Simulation summary

| formula | symmetry | functional | remark | result | experiment |
|---|---|---|---|---|---|
| bilayer with InOCl on top of ZrS₂ | - | r²SCAN+rVV10 with HSE06 band edges | - | electron barrier from the lower sheet into the upper 0.574 eV | - |
| Ag(001) on V2C(110) (ζ-Fe2N structure) | - | r²SCAN+rVV10 | - | work of separation 2.60 J/m²; work of adhesion (at most twice the metal's surface energy) 2.59 J/m²; contact angle 0 degrees; spacing 1.80 Å | - |
| Li2ScZn4 | I4/mmm | r2SCAN meta-GGA | - | net moment 0.00 μB/atom | - |
| R-3m RbNdSe2(0001) on F-43m AlP(111)A, fit 2 | - | r²SCAN+rVV10 with HSE06 band edges | 4f levels left out | valence offset (film less substrate) 1.97 eV; conduction offset (film less substrate) 2.21 eV | - |
| Pt₂Te₃ (0001) on Zr₃Al₃C₅ (0001) | - | r²SCAN+rVV10 | - | work of separation 1.34 J/m²; shortest distance across 2.71 Å; contact potential 1.89 eV | - |
| Rh(001) on Hf-ended SrHfO3(101) (orthorhombic perovskite structure) | - | r²SCAN+rVV10 | this method failed a lab check: a work of adhesion's change between two substrates | work of separation 1.86 J/m²; work of adhesion (at most twice the metal's surface energy) 1.86 J/m²; contact angle 113 degrees | - |
| In (101) on ScNiSb (110) | - | r²SCAN+rVV10 | - | shortest distance across 2.53 Å; interface dipole 0.120 eV | - |
| CoSi (110) on Na₂S (110) | - | r²SCAN+rVV10 | - | shortest distance across 2.21 Å; interface dipole 2.59 eV | - |
| Al (111)/KPrTe₂ (101̄4) contact | - | r²SCAN+rVV10 with HSE06 band edges | this method failed a lab check: a barrier's change between two metals on one substrate; 4f levels left out | electron barrier 0.593 eV; hole barrier 1.01 eV | - |
| I4/mmm In(001) on I4/mmm NbGa3(001), fit 4 | - | r²SCAN+rVV10 | - | work of separation 1.74 J/m²; shortest distance across 2.78 Å; contact potential -0.294 eV | - |
| Hf₂NiGa₃ | R3̄m | r2SCAN meta-GGA | - | shear modulus 92 GPa; Young's modulus 227 GPa | - |
| bilayer with MgCl₂ on top of BiITe | - | r²SCAN+rVV10 with HSE06 band edges | this method failed a lab check: barrier for holes | hole barrier from the lower sheet into the upper 3.43 eV | - |
| FeCo₃Al₂ | P3̄m1 | r2SCAN meta-GGA | - | energy of formation -0.41 eV/atom | - |
| IrAs₃ (100) on InP (100), fit 2 | - | r²SCAN+rVV10 | - | work of separation 2.12 J/m²; shortest distance across 2.30 Å; interface dipole 0.661 eV | - |
| Bi₄O₇ (010) on MgBr₂ (0001) | - | r²SCAN+rVV10 with HSE06 band edges | - | valence offset (film less substrate) 3.18 eV; conduction offset (film less substrate) -0.186 eV | - |
| Pt (100)/Ba₃P₄ (110) contact, fit 3 | - | r²SCAN+rVV10 with HSE06 band edges | this method failed a lab check: a barrier's change between two metals on one substrate | electron barrier 0.681 eV; hole barrier 0.389 eV | - |
| Pb(111) on Ca-ended CaZrO3(010) (orthorhombic perovskite structure) | - | r²SCAN+rVV10 | - | spacing 2.87 Å | - |
| ZrAl₃ (001) on TiSi₂ (001) [Fddd] | - | r²SCAN+rVV10 | - | work of separation 3.08 J/m²; shortest distance across 2.59 Å; contact potential 0.545 eV | - |
| wurtzite-derived Mg₂PN₃ | - | an optimally tuned hybrid | - | theoretical band gap 5.96 eV | band gap = 5.0 eV (powder, diffuse reflectance) |
| As₂Te₃ (100) on SnSe₂ (0001) | - | r²SCAN+rVV10 with HSE06 band edges | - | valence offset (film less substrate) 0.681 eV; conduction offset (film less substrate) 0.0778 eV | - |
| P6/mmm LaCu2(10-11) on Pmc21 AlInN2(010) [wurtzite (10-10)], fit 3 | - | r²SCAN+rVV10 | - | shortest distance across 2.24 Å; interface dipole -0.964 eV | - |
| Pd (001) on corundum-type Al₂O₃ (011̄2) | - | r²SCAN+rVV10 | this method failed a lab check: a work of adhesion's change between two substrates | work of separation 1.49 J/m²; work of adhesion (at most twice the metal's surface energy) 1.49 J/m²; contact angle 107 degrees | Pd on Al2O3 (α): work of adhesion = 1 J/m² ((0001) face, liquid metal, in He, sessile drop contact angle) |
| SrHBr (001) on AgInTe₂ (001) | - | r²SCAN+rVV10 with HSE06 band edges | - | valence offset (film less substrate) -1.14 eV; conduction offset (film less substrate) 2.83 eV | - |
| GaN/a-P₀.₇Mg₀.₃O₂.₀₅ interface | - | r²SCAN with hybrid band edges | a learned potential made the glass; this method failed a lab check: barrier for electrons | electron barrier 4.06 eV | - |